DFT results

In experiments on ScN (Fm-3m), a = 4.5 Å (rock salt) and the density is 4.2 g/cm³. We ran DFT-HSE06 on cubic ScN and found that its lattice parameter a is 4.489 Å, its ρ_calc is 4.330 g/cm^3, its mean NN distance is 2.244 Å, its shortest N–neighbor distance in the first coordination shell is 2.244 Å and its maximum first-shell bond length around nitrogen is 2.244 Å.

We ran DFT-r2SCAN on the potassium silver platinum fluoride KAgPtF6 in P312 (under biaxial strain of -2% in the (0001) plane) and found that its lattice parameter a is 5.889 Å, its cell parameter along the c axis is 5.235 Å, its ρ_calc is 4.816 g/cm^3, its mean NN distance is 2.083 Å, its shortest K–neighbor distance in the first coordination shell is 2.644 Å and its maximum first-shell bond length around potassium is 2.644 Å.

We ran DFT-HSE06 on HgBe4SSe4 in R3m and found that its lattice parameter a is 3.707 Å, its cell parameter along the c axis is 46.74 Å, its ρ_calc is 5.234 g/cm^3 and its mean NN distance is 2.224 Å.

We ran DFT-PBEsol on the yttrium cobalt phosphide Y2Co5P2 in P4/mmm and found that its lattice parameter a is 3.837 Å, its cell parameter along the c axis is 8.258 Å, its ρ_calc is 7.298 g/cm^3 and its mean NN distance is 2.351 Å.

When Fe6PtNi in Fm-3m is calculated with DFT-PBEsol, the lattice parameter a is 7.229 Å, the ρ_calc is 10.35 g/cm^3, the mean NN distance is 2.556 Å, the shortest Ni–neighbor distance in the first coordination shell is 2.556 Å and the maximum first-shell bond length around nickel is 2.556 Å.

In the lab, MgCu2SiSe4 (Pmn21) shows a = 7.953, b = 6.797, c = 6.507 Å (293 K, diffraction, on the paper's own axes). In the lab, unstrained MgCu2SiSe4 (orthorhombic, Pmn21) shows a density of 4.676 g/cm³ (single crystal, calculated from X-ray cell). We ran DFT-HSE06 on MgCu2SiSe4 in Pmn21 (+1% uniaxial strain along [010]) and found that its lattice parameter a is 7.946 Å, its lattice constant b is 6.899 Å, its cell parameter along the c axis is 6.524 Å, its ρ_calc is 4.600 g/cm^3, its mean NN distance is 2.358 Å and its shortest Se–neighbor distance in the first coordination shell is 2.286 Å.

We ran DFT-r2SCAN on ScAlPAs in I41md and found that its lattice parameter a is 5.362 Å, its cell parameter along the c axis is 10.38 Å, its ρ_calc is 3.957 g/cm^3 and its mean NN distance is 2.507 Å.

When CmPt2 in Fd-3m (+0.5% [111] uniaxial strain) is calculated with DFT-PBEsol, the lattice parameter a is 7.635 Å, the ρ_calc is 19.02 g/cm^3, the mean NN distance is 2.851 Å, the shortest Pt–neighbor distance in the first coordination shell is 2.694 Å, the maximum first-shell bond length around platinum is 2.705 Å and the average Poisson strain is -0.131 %.

When HfTi4N5 in I4/mmm (+1.5% uniaxial strain along [110]) is calculated with DFT-r2SCAN, the lattice parameter a is 3.065 Å, the cell parameter along the c axis is 21.49 Å, the ρ_calc is 7.241 g/cm^3, the mean NN distance is 2.094 Å, the shortest Ti–neighbor distance in the first coordination shell is 2.057 Å and the maximum first-shell bond length around titanium is 2.271 Å.

We ran DFT-HSE06 on Cd3Zn2Te4Se in Cm (under 1.5 GPa) and found that its lattice parameter a is 14.57 Å, its lattice constant b is 4.400 Å, its cell parameter along the c axis is 10.86 Å, its ρ_calc is 5.787 g/cm^3, its mean NN distance is 2.642 Å and its shortest Zn–neighbor distance in the first coordination shell is 2.467 Å.

We ran DFT-r2SCAN on Pt2Ag5Au5 intermetallic in Pmmm and found that its lattice parameter a is 4.046 Å, its lattice constant b is 4.119 Å, its cell parameter along the c axis is 12.23 Å, its ρ_calc is 15.60 g/cm^3, its mean NN distance is 2.856 Å and its shortest Au–neighbor distance in the first coordination shell is 2.822 Å.

We ran r²SCAN+D3(BJ) on Hf3SSeTe4 in P3m1 (under 8 GPa) and found that its lattice parameter a is 3.696 Å, its cell parameter along the c axis is 18.20 Å, its ρ_calc is 8.924 g/cm^3, its mean NN distance is 2.698 Å, its shortest S–neighbor distance in the first coordination shell is 2.503 Å and its maximum first-shell bond length around sulfur is 2.503 Å.